DFT results

At the GGA-PBEsol level, InCuO (Cmme) (remark: doubtful) shows a formation energy per atom of -0.5 eV per atom. At the GGA-PBEsol level, FePtNi2 (R-3m, #166) shows a V/N of 12 A^3/atom. At the B3LYP level, SiO2 (C2, #5) shows a calculated minimum direct band gap of 7.704 eV. Experiment gives SiO2 (P42/mnm) an optical gap of 8.75 eV (single crystal, 290 K, optical absorption threshold). According to PET-OMat-S (machine-learned potential), Sr2ZrVO6 (P4/mmm) (+4.5% biaxial strain in the (001) plane) has a V/N of 14 A^3/atom. According to LDA, GeSSe (P3m1) (remark: doubtful: it includes the strain energy of another functional's geometry) has a formation energy per atom of -0.2 eV per atom. At the rev-vdW-DF2 level, GaB5N3P3 (P-6m2, #187) (at 2 GPa) shows a m_e* of 0.37 m_e. According to rev-vdW-DF2, CuAu-ordered CuInTe2 (P-4m2, #115) has a V/N of 31 A^3/atom. In the lab, CuInTe2 (I-42d) shows a volume of 29.33 Å³/atom (diffraction). At the RPBE level, Mg2CdHgTe4 (Cm, #8) (-0.75% biaxial strain in the (001) plane) shows a harmonic mean of the directional hole effective masses of 0.266 m_e, an E_strain of 0.540 meV atom⁻¹ and an average in-plane stress (tensile positive) of -0.314 GPa. According to LDA, wurtzite CdS (P63mc) has a formation energy per atom of -0.7 eV per atom. As measured, CdS (P63mc) has a formation enthalpy of -162 kJ/mol (α (hexagonal), 298 K). At the GGA-PBE level, FeScO3 (R32, #155) (remark: not the ground state) shows a net magnetization of 1.0 Bohr magnetons per atom. At the PET-OMat-S (machine-learned potential) level, rhodochrosite (MnCO3) (R-3c, #167) (+1% uniaxial strain along [11-20]) shows an E_strain of 0.516 meV atom⁻¹ and a stress along the uniaxial loading direction (positive for tension) of 1.514 GPa. At the HSE06@PBE level, KNbS3 (R3m) (-1.5% uniaxial strain along [0001]) shows a calculated minimum direct band gap of 2.569 eV. At the GGA-PBE level, LiAg2Ge (Fm-3m) (on the lattice of LiAg2In) shows a lowest zone-center optical phonon frequency (negative if imaginary) of 66.51 cm-1. According to GGA-PBEsol, InAlO3 (P63/mmc, #194) (-0.5% biaxial strain in the (0001) plane) has an E_strain of 0.665 meV atom⁻¹ and an average in-plane stress (tensile positive) of -1.691 GPa. At the GW (G0W0 from PBE) level, orthorhombic FeS2 (+1% biaxial strain in the (001) plane) shows a calculated minimum direct band gap of 1.044 eV. At the GGA-PBEsol level, rutile TiO2 shows a V/N of 10 A^3/atom. Experimentally, it has a volume of 10.39 Å³/atom (300 K, diffraction). At the GGA-PBE level, TiSiC2 (P3m1, #156) (at 3 GPa) shows a cell length a of 3.183 Å, a unit-cell edge length c of 10.60 Å, a theoretical density of 3.569 g/cm3, a mean distance to the closest neighbouring atom of 1.937 Å, a min. C–1NN distance of 1.889 Å and a longest C bond length in the first coordination shell of 2.081 Å. According to PET-OMat-S (machine-learned potential), ZrNbCN (R3m) (-1% biaxial strain in the (0001) plane) has an E_strain of 3.291 meV atom⁻¹ and an average in-plane stress (tensile positive) of -4.673 GPa. According to BLYP, Sn3Ge4Si3 (Cm, #8) has a calculated VBM–CBM gap of 0.0 eV. At the PET-OMAD-S (machine-learned potential) level, TiB (Pnma) shows a formation energy per atom of -0.9 eV per atom. Experimentally, it has a formation enthalpy of -38.3 kcal/mol (298 K, high-temperature equilibrium). According to GFN1-xTB (tight binding), BN (Fmm2, #42) (-2.4% biaxial strain in the (010) plane) has a V/N of 9 A^3/atom. Measurements on unstrained BN (F-43m) find a volume of 5.91 Å³/atom (diffraction). According to PET-OMAD-S (machine-learned potential), Sr10Ge3Si3 (F222, #22) (+1.5% biaxial strain in the (100) plane) has a V/N of 32 A^3/atom. According to LDA, TiVO4 (Pmn21, #31) has a net magnetization of 0.2 Bohr magnetons per atom. At the r²SCAN level, IrO2 (Pa-3, #205) shows a formation energy per atom of -0.9 eV per atom. In experiments on IrO2 (P42/mnm), the formation enthalpy is -240.16 kJ/mol (298 K).